BLYP predicts that BaAl4 (I4/mmm) (+0.75% uniaxial strain along [001]) has a V/N of 25.7 A^3/atom.
PW91 predicts that hexagonal ReB2 (at 6 GPa) has a V/N of 9.1 A^3/atom. In experiments on ReB2 (P63/mmc) at ambient pressure, the volume is 9.08 Å³/atom (diffraction).
HSE06@PBE predicts that K4AgAuSbP (Cm) has a computed direct band gap of 1.750 eV.
r2SCAN+rVV10 predicts that SnSiTe (P4/nmm) (+1.6% biaxial strain in the (001) plane) has an a-axis lattice constant of 3.793 Å, a unit-cell edge length c of 10.61 Å, a calculated density of 5.968 g cm⁻³, a mean nearest-neighbour distance of 2.917 Å, a shortest Te nearest-neighbour distance of 3.034 Å and a largest Te–ligand distance in the first coordination shell of 3.034 Å.
rigid-ion Morse (force field) gives TiGeSi2O8 (Immm) (remark: without LO-TO splitting) a highest phonon wavenumber at q = 0 (without LO–TO splitting) of 988 1/cm.
r2SCAN+SOC gives SnPb5Si2 (P3m1) a heat of formation of 0.27 eV per atom.
HSE06 gives KEuHfMoO6 (F-43m) (remark: doubtful) a computed E_gap of 0.00 eV.
rev-vdW-DF2 gives FeTaTe4 (P2/m) a DOS near EF (about ±0.2 eV) of 0.515 states/eV per atom, a spin polarization P close to the Fermi level of -33.65 % and a largest local magnetic moment (spin contribution) of 0.752 Bohr magnetons.
MACE-MPA-0 (machine-learned potential) gives La3BiO4Cl4 (I4mm) a heat of formation of -2.84 eV per atom.
PBEsol gives ordered Ba0.5Ca0.5F2 (R-3m) (on the lattice of SrCaF4) an ε(0) of 7.3.
SevenNet-l3i5 (machine-learned potential) predicts that ordered Ge0.75Si0.25O2 (R-3) (-2.4% biaxial strain in the (0001) plane) has a strain energy per atom of 17.14 meV per atom and a mean biaxial stress (tension positive) of -13.72 GPa.
PBEsol predicts that Re3Co5 (Pmm2) (-1.2% biaxial strain in the (010) plane) has an a-axis lattice constant of 2.578 Å, a cell parameter along the b axis of 4.167 Å, a unit-cell edge length c of 8.804 Å, a calculated density of 14.98 g cm⁻³, a mean nearest-neighbour distance of 2.465 Å and a shortest Re nearest-neighbour distance of 2.489 Å.